Computed values

Crystal & Space group & System & measured & Theory & Computed VBM–CBM gap [eV] \\
\hline
V2W2O11 & R-3m & on the lattice of Ta2W2O11 & - & r2SCAN+D3(BJ) & 0.9 \\
HfZrNb2V4Ge4 & I4mm & - & - & DFT-HSE06 & 0.0 \\
trigonal elemental selenium (Se) & P3$_2$21 & - & Se (gray, helical chains, P3121): band gap = 1.84 eV & RS-DDH & 2.4 \\
monoclinic SiGe & C2/c & - & Si0.5Ge0.5 (alloy, amorphous): optical gap = 1.43 eV (film, hydrogenated a-Si,Ge:H, about 50 at.% Ge, magnetron sputtered, Tauc plot) & MS-PBEl & 0.8 \\
monoclinic Na$_2$LaBiSe$_2$S$_2$ & P2/m & - & - & DD-r2SCANH & 2.6 \\
hexagonal ScZr$_3$ & P$\bar{6}$m2 & - & - & DFT-PBEsol & 0.0 \\
cubic germanium(II) oxide (GeO) & P2$_1$3 & - & - & SCAN+rVV10 & 3.0 \\
rhombohedral MgZn$_3$O$_4$ & R$\bar{3}$m & - & MgZn3O4 (alloy, P63mc): band gap = 3.83 eV (film, optical absorption) & WC & 1.6 \\
monoclinic BiSb$_3$S$_4$Se$_2$ & Cm & - & - & GW (G0W0 from r2SCAN) & 0.8 \\
orthorhombic RbKBr$_2$F$_2$ & Cmcm & - & - & rMGGAC & 2.9 \\
orthorhombic HfMoN$_2$ & Pnnm & - & - & DFT-HSE06 & 0.0 \\
tetragonal AgAlSiS$_4$ & I$\bar{4}$ & - & - & DFT-HSE06 & 4.1 \\
tetragonal Ga$_2$GeSe & I$\bar{4}$2d & - & - & GLLB-SC & 0.8 \\
cubic Cd$_3$ZnO$_4$ & P$\bar{4}$3m & +1% biaxial strain in the (110) plane, other dimensions held & unstrained Cd3ZnO4 (alloy, Fm-3m): optical gap = 2.8 eV & DFT-HSE06 & 1.2 \\
rhombohedral TlS$_3$Cl & R3m & - & - & DFT (LDA) & 1.3 \\
Si4GeSn3 & Pmm2 & +1.6% biaxial strain in the (010) plane & - & DFT-r2SCAN & 0.0 \\